First-principles data

Q: What does LDA give for Nb$_{3}$Rh (Pm$\bar{3}$n, #223)?
A: The volume is 16.3 Å³/atom.
In the lab, Nb3Rh (Pm-3n) shows a volume of 16.73 Å³/atom (diffraction).

Task: estimate the SG4 result for TaMoNb$_{4}$W$_{6}$ (I4/mmm, #139).
Answer: volume 16.4 Å³/atom

Task: estimate the SCAN result for Rh$_{2}$CuGe (Fm$\bar{3}$m, #225).
Answer: volume 12.9 Å³/atom

Q: What does PET-OMat-S+D3(BJ) (machine-learned potential) give for ScInAl$_{2}$N$_{4}$ (P$\bar{4}$m2, #115) (at 5 GPa)?
A: The volume is 12.2 Å³/atom.

Task: estimate the PET-OMat-S (machine-learned potential) result for PbSnSSe (R3m, #160) (+1.6% biaxial strain in the (0001) plane).
Answer: volume 27.8 Å³/atom

Q: What does CHGNet 0.3.0 (machine-learned potential) give for RuB (P-6m2)?
A: The volume is 10.3 Å³/atom.

Task: estimate the MACE-MPA-0 (machine-learned potential) result for PbZn3TeSSe2 (Cm).
Answer: volume 26.9 Å³/atom

Task: estimate the PET-OMAD-S (machine-learned potential) result for SrAl$_{5}$ (F$\bar{4}$3m, #216).
Answer: volume 20.3 Å³/atom

Task: estimate the MACE-MPA-0+D3(BJ) (machine-learned potential) result for SrZn$_{2}$O$_{3}$ (Immm, #71).
Answer: volume 12.5 Å³/atom

Q: What does PBEsol give for Sn$_{2}$Ge$_{4}$Se$_{2}$TeS$_{3}$ (Cm, #8)?
A: The volume is 22.8 Å³/atom.

Task: estimate the r²SCAN result for La$_{3}$ScS (Pm$\bar{3}$m, #221).
Answer: volume 34.7 Å³/atom

Task: estimate the optPBE-vdW result for WAlB (Cmcm).
Answer: volume 11.8 Å³/atom